First-principles data

Calculations on GeSiO4 (P21/c, #14) (uniaxial [001] strain of +2.25%) with DFT-PBEsol yield a cell volume per atom of 8.7 Å3/atom.
Calculations on MnFe2Pt2Ni7 (Pmmm) with DFT-PBE yield a cell parameter a of 3.647 Å, a cell parameter along the b axis of 3.663 Å, a lattice constant c of 10.89 Å, a ρ of 11.04 g/cm³, a nearest-neighbor distance averaged over all atoms of 2.541 Å and a shortest bond length from Ni to its first coordination sphere of 2.499 Å.
With DFT-PBEsol, we obtain for beta-manganese dioxide (P42/mnm, #136) a cell volume per atom of 9.0 Å3/atom. In the lab, it shows a volume of 9.25 Å³/atom (diffraction).
Calculations on PbTaO3Se (Amm2, #38) with DFT-PBEsol yield a ρ of 7.178 g/cm³, a nearest-neighbor distance averaged over all atoms of 2.137 Å, a cell parameter a of 3.219 Å, a cell parameter along the b axis of 6.435 Å, a lattice constant c of 11.51 Å and a ⟨dNN⟩ (Ta site, 4-fold coordination) of 1.915 Å.
Calculations on K2Sr3La2O7 (Immm, #71) (uniaxial [100] strain of -1.2%) with optB88-vdW yield a cell volume per atom of 18.5 Å3/atom.
With DFT-PBEsol, we obtain for Bi3Sb5 (R3m, #160) (under biaxial strain of +0.75% in the (0001) plane) a cell volume per atom of 32.0 Å3/atom.
With rev-vdW-DF2, we obtain for Sn3GeO4 (P21, #4) (under biaxial strain of -1% in the (010) plane) an E_strained − E_unstrained of 1.290 meV/atom and an average in-plane stress (tensile positive) of -0.858 GPa.
Calculations on a 2D form of Ga2Te2S with DFT-PBEsol (remark: doubtful: it includes the strain energy of another functional's geometry) yield a ΔEf of -0.20 eV per atom.